Computed values

r2SCAN predicts that B1 scandium nitride has a Poisson's ratio (Hill average) of 0.187, a longitudinal speed of sound in a polycrystal of 10.11 km/s, a transverse speed of sound in a polycrystal of 6.276 km/s and an elastic Debye temperature of 915.9 K. In the lab, it shows a Debye temperature of 721 K.
PBEsol gives zinc-blende GaP (space group F-43m) a Poisson's ratio (Hill average) of 0.242, a Vickers hardness (empirical estimate) of 8.012 GPa, a longitudinal speed of sound in a polycrystal of 6.123 km/s, a transverse speed of sound in a polycrystal of 3.571 km/s and an elastic Debye temperature of 433.7 K. Experiment gives it a Poisson's ratio of 0.244 (isotropic average of measured elastic constants), a Knoop hardness of 964 kgf/mm² (zincblende), a longitudinal speed of sound of 6.32 km/s (298 K), a transverse speed of sound of 3.75 km/s and a Debye temperature of 446 K (300 K).
PBEsol predicts that B2 PdIn has a Poisson's ratio (Hill average) of 0.387, a longitudinal speed of sound in a polycrystal of 4.114 km/s, a transverse speed of sound in a polycrystal of 1.769 km/s, an elastic Debye temperature of 230.9 K, an elastic constant C11 of 156.5 GPa and an elastic constant C12 of 127.2 GPa.
PBE gives fluorite calcium fluoride (at 4 GPa) a Poisson's ratio (Hill average) of 0.308, a longitudinal speed of sound in a polycrystal of 6.861 km/s, a transverse speed of sound in a polycrystal of 3.615 km/s and an elastic Debye temperature of 507.2 K. When CaF2 (Fm-3m) at ambient pressure is measured, the Poisson's ratio is 0.28 (polycrystal, hot forged). When CaF2 (fluorite, Fm-3m) at ambient pressure is measured, the longitudinal speed of sound is 6.655 km/s (298 K, Hill average of single-crystal constants, pulse ultrasonic), the transverse speed of sound is 3.66 km/s (polycrystal) and the Debye temperature is 474 K (calorimetric).
PBEsol predicts that WTiCSi (space group #25) has a Poisson's ratio (Hill average) of 0.338, a longitudinal speed of sound in a polycrystal of 5.979 km/s, a transverse speed of sound in a polycrystal of 2.955 km/s and an elastic Debye temperature of 420.0 K.
PBE predicts that InB3N4 (space group #215) has a Poisson's ratio (Hill average) of 0.271, a Vickers hardness (empirical estimate) of 21.38 GPa, a longitudinal speed of sound in a polycrystal of 9.335 km/s, a transverse speed of sound in a polycrystal of 5.234 km/s and an elastic Debye temperature of 861.3 K.
r2SCAN predicts that double perovskite cesium silver indium bromide (in the unit cell of Cs2AgBiBr6) (remark: doubtful) has a Poisson's ratio (Hill average) of 0.410.
PET-OMAD-S (machine-learned potential) gives rock-salt CaSe (space group Fm-3m) a Poisson's ratio (Hill average) of 0.224, a longitudinal speed of sound in a polycrystal of 4.819 km/s, a transverse speed of sound in a polycrystal of 2.874 km/s and an elastic Debye temperature of 322.8 K.
PBE gives rock-salt RbF (space group Fm-3m) a Poisson's ratio (Hill average) of 0.275, a longitudinal speed of sound in a polycrystal of 3.411 km/s, a transverse speed of sound in a polycrystal of 1.902 km/s and an elastic Debye temperature of 219.5 K. In experiments on it, the Poisson's ratio is 0.303 (rock salt, single crystal, 300 K, Hill average from single-crystal constants, ultrasonic pulse), the longitudinal speed of sound is 3.42 km/s (rock salt, polycrystal), the transverse speed of sound is 1.82 km/s (rock salt, polycrystal) and the Debye temperature is 228 K.
PBEsol predicts that gamma-copper(I) bromide (space group #216) has a Poisson's ratio (Hill average) of 0.394, a longitudinal speed of sound in a polycrystal of 3.622 km/s, a transverse speed of sound in a polycrystal of 1.513 km/s and an elastic Debye temperature of 182.4 K. Experiment gives it a longitudinal speed of sound of 3.33 km/s (single crystal, low temperature, resonant Brillouin scattering) and a Debye temperature of 163 K (from elastic constants, from the elastic constants measured by Hanson et al.).
PBEsol gives NbMo (space group #67) a Poisson's ratio (Hill average) of 0.330, a longitudinal speed of sound in a polycrystal of 5.982 km/s, a transverse speed of sound in a polycrystal of 3.016 km/s and an elastic Debye temperature of 396.9 K. In experiments on Nb0.5Mo0.5 (alloy, bcc, Im-3m), the Debye temperature is 380 K (calorimetric).
PBE+D3 predicts that diamond-cubic Ge (space group Fd-3m) has a Poisson's ratio (Hill average) of 0.193, a longitudinal speed of sound in a polycrystal of 4.821 km/s, a transverse speed of sound in a polycrystal of 2.974 km/s and an elastic Debye temperature of 339.2 K. When Ge (Fd-3m) is measured, the Poisson's ratio is 0.26 (296 K), the longitudinal speed of sound is 5.41 km/s, the transverse speed of sound is 3.18 km/s (298 K, quasi-isotropic) and the Debye temperature is 375 K (single crystal, from elastic constants, measured elastic constants).